Simulation summary

buetschliite (K$_2$Ca(CO$_3$)$_2$) was studied in SCAN, where its lattice constant a equals 5.366 Å and its lattice constant c equals 17.870 Å. Experiment gives it a = 5.382, c = 18.156 Å (bütschliite).
TlSe-type TlInSe$_2$ was studied in RPBE, where its lattice constant a equals 8.557 Å and its lattice constant c equals 7.093 Å. When it is measured, a = 8.075 Å.